DFT results

With PBEsol, we obtain for ordered Ge$_{1.5}$Si$_{1.5}$N$_{4}$ (P-6, hexagonal) a lattice constant a of 7.832 Å and a lattice constant c of 2.993 Å.
As measured, bulk BiSbSe2Te (alloy, R-3m) has a band gap of 0.26 eV (5 K, onset of infrared transmittance). Calculations on an isolated sheet of BiSbSe$_{2}$Te (R-3m, rhombohedral) (1L) with PBEsol+D3 yield a calculated smallest direct gap of 1.230 eV.
Calculations on Ag$_{3}$TeS$_{3}$Cl (R3m, rhombohedral) with AM05 yield a volume of 24.8 Å³/atom.
With PBE+D3(BJ), we obtain for an isolated sheet of BiSbI$_{6}$ (R3, rhombohedral) (1L) an electron affinity of 3.90 eV.
With HSE06@PBE, we obtain for an isolated sheet of SnPbI$_{6}$ (R3, rhombohedral) (2-layer) an ionization potential of 6.61 eV.
With PBEsol, we obtain for As-site Si (site 4 of 6) in Al$_{5}$GaAs$_{6}$ (P3m1, trigonal) (4.17% Si doping) a lattice constant a of 4.003 Å, a lattice constant c of 19.85 Å, a mean distance from the doped site to its 4 nearest neighbours of 2.428 Å and a change in volume per atom of -0.049 %.
Experiment gives VC (Fm-3m) a mean surface energy of 1.35 J/m². Calculations on a (001)-oriented surface of rocksalt VC (12.5 Å thick film) with PBE yield a surface energy of 1.19 J/m2.
With r2SCAN+D3(BJ), we obtain for N-site C (next to 3 In and 1 Sc) in Ga$_{2}$AlIn$_{2}$ScN$_{6}$ (Cm, monoclinic) (site fraction 1/18) a net spin moment of the cell of 1 μB and a largest spin moment on one atom of 0.363 μB.
With PBE+D3(BJ), we obtain for 2H-WSSe (P6$_{3}$mc, hexagonal) a volume of 18.6 Å³/atom.
With r2SCAN, we obtain for the (100) surface of Ga5P3As2 (I-4m2) (5.9 Å film) an ionization potential of 5.41 eV.
With PBE, we obtain for a (110) film of KCl (about 9 Å thick, with Cs for the outermost K) a calculated band gap of 3.98 eV.
With r2SCAN, we obtain for RbSbO$_{3}$ (Pm-3m, cubic) a highest zone-centre vibration of the computed cell of 768.3 cm⁻¹.